First-principles data

| Compound | Space group | Case | measured | Theory | Remark | Result |
|---|---|---|---|---|---|---|
| KNbSI4 | C2 | - | - | a calculation of effective masses (r2SCAN on HSE06's structure, without spin-orbit coupling) | - | distance from the electrons' edge to the other spin's 0.00 eV; electrons' distance to the next band at their edge 0.59 eV; holes' least distance to the next band, among the states near their edge 0.17 eV; hole mass in the lightest direction 0.66 mₑ; hole mass in the heaviest direction 28.52 mₑ; distance from the holes' edge to the other spin's 0.00 eV |
| Li2BaSiTe4 | I-42m | - | - | strained cells' levels (r2SCAN, without spin-orbit coupling) | - | electrons' deformation potential 2.3 eV |
| MgHg2Te3 | Imm2 | - | - | r2SCAN+rVV10 | - | bulk modulus 41 GPa |
| rock salt ZrC | - | - | - | phonons alone in r2SCAN, at 300 K | - | mean free path of electrons at 300 K in r2SCAN 21.1 nm |
| BaCu2As2 | I4/mmm | - | - | phonons alone in r2SCAN, at 300 K | - | mean free path of electrons at 300 K in r2SCAN 4.0 nm |
| AcN | P6_3mc | start: r²SCAN | - | G₀W₀@r2SCAN | - | least direct gap by G0W0 from r2SCAN 1.61 eV; excess of the least direct gap over the band gap by G0W0 from r2SCAN 0.65 eV |
| ZrMo7(411) surface | Im-3m | - | - | r2SCAN | - | surface energy 3.09 J/m2 |
| Mg3GeN3 | R-3 | - | - | r2SCAN | - | lattice thermal conductivity in its best direction at 300 K by the Boltzmann equation in r2SCAN 5.88 W/(m K) |
| ErPdCu4 | F-43m | - | - | r2SCAN | - | shear modulus 48 GPa; Young's modulus 128 GPa |
| Sr4In3Ge | Pmm2 | - | - | r2SCAN | - | largest atomic moment 0.10 μB; magnetisation 0.00 T; size of the spin polarisation at Fermi level 0.00 %; lead of parallel spins over the best other order -24 meV per magnetic atom |
| Ag2HgSiTeS3 | Cm | - | - | r2SCAN | - | density 5.72 g/cm³; energy above competing phases 70 meV/atom; cohesive energy 3.07 eV/atom |
| Sr2Sc2Ge2O | I4/mmm | - | - | HSE06 | without scattering by electrons; metallic, and in good metals electrons carry most of the heat; the lattice part leaves out scattering by electrons, so may be too high | lattice thermal conductivity along a at 300 K by the Boltzmann equation in HSE06 8.62 W/(m K); lattice thermal conductivity along b at 300 K by the Boltzmann equation in HSE06 8.62 W/(m K); lattice thermal conductivity along c at 300 K by the Boltzmann equation in HSE06 2.58 W/(m K); mean lattice thermal conductivity with one isotope of each element at 300 K by the Boltzmann equation in HSE06 6.74 W/(m K); lattice thermal conductivity in its best direction at 300 K by the Boltzmann equation in HSE06 8.62 W/(m K) |
| LaGeBi | Cmcm | - | - | r2SCAN | - | width of the hyperbolic range of photon energy 0.28 eV; chroma C* 4; lightness L* 75; redness a* 4; yellowness b* -1; least plasma energy over polarisations 1.70 eV |
| Zr2O(01-12) surface | P-3m1 | - | - | r2SCAN | - | work function 3.16 eV |
| Y2O2Se | P-3m1 | - | - | PBEsol, with the gap widened to HSE06's | - | electronic permittivity with the gap widened to HSE06's 5.0; static permittivity with the gap widened to HSE06's 14.2 |
| Sc2NiIn8 | P4/mmm | (112) surface, no spin | - | r2SCAN | - | surface energy 0.74 J/m2 |
| AgCd3Cl8(20-1) surface | C2/m | - | - | r2SCAN+rVV10 | - | ionization energy 7.52 eV |
| Y4ZrSi3 | P-31m | - | - | Meep, on r2SCAN | - | wire-grid extinction ratio at 365 nm 25.8 dB; wire-grid transmittance at 365 nm 65 % |
| Bi2Ge2S5 | P-3m1 | - | - | r2SCAN+rVV10 | - | shear modulus 27 GPa; Young's modulus 67 GPa |
| CdBeSe2 | Pna21 | - | - | an optimally tuned hybrid (PBE-based, with a spin-orbit correction) | - | calculated excess of the least direct gap over the band gap, by the optimally tuned hybrid 0.00 eV |
| Mn3Co3Ga2(01-18) surface | R3m | - | - | r2SCAN | - | surface energy 2.04 J/m2 |
| Cu2BeGeSe4 | I-42m | - | - | HSE06 | - | calculated band gap 0.83 eV |
| Ag5Au4Sn | P-1 | - | - | Meep, on r2SCAN | - | wire-grid extinction ratio at 193 nm 12.6 dB; wire-grid transmittance at 193 nm 24 % |
| epsilon-Bi2O3 | - | - | volume = 17.62 Å³/atom (293 K, diffraction) | r2SCAN | - | volume 18.2 Å³/atom |
| Sr2Sb2O7 weberite | - | - | - | r2SCAN | - | volume 13.6 Å³/atom |
| Hg4BeIn2Te8 | I-4m2 | - | - | AMSET without the carriers' screening of phonons (r2SCAN's bands fitted to HSE06's, with spin-orbit coupling) | - | mobility of electrons at 300 K by AMSET 314 cm²/(V s); peak power factor with electrons at 300 K by AMSET 2.6 μW/(cm K²); Seebeck coefficient with 10¹⁹ electrons per cm³ at 300 K by AMSET -81 μV/K; peak figure of merit with electrons at 300 K for an assumed lattice 0.07; mobility of electrons at 300 K by AMSET along the second-best axis 329 cm²/(V s); rate at which polar phonons scatter electrons in the pure crystal at 300 K 47.8 per ps |
| tetragonal AgInS2 | - | - | - | a photodiode's simulation (drift-diffusion, with HSE06's gap and carriers and r2SCAN+rVV10's spectrum) | for evenly absorbed light, since the calculation absorbs none | photodiode bandwidth 12.91 GHz; saturation current density 3156.7 A/cm² |
| Rb2BaOsO6 | R-3 | - | - | r2SCAN | - | shear modulus 21 GPa; Young's modulus 56 GPa |
| EuGe2-type BaSi2 | - | - | - | r2SCAN | - | net moment 0.00 μB/atom |
| SnO(SeO4) | C2/c | - | - | r2SCAN+rVV10 | - | volume 14.1 Å³/atom |
| LiSb2Te4 | R-3m | - | - | r2SCAN+rVV10, from the Fermi surface | - | mean plasma frequency 3.04 eV |
| AlSb | F-43m | - | static permittivity = 12.04 | HSEsol | - | static permittivity 11.3 |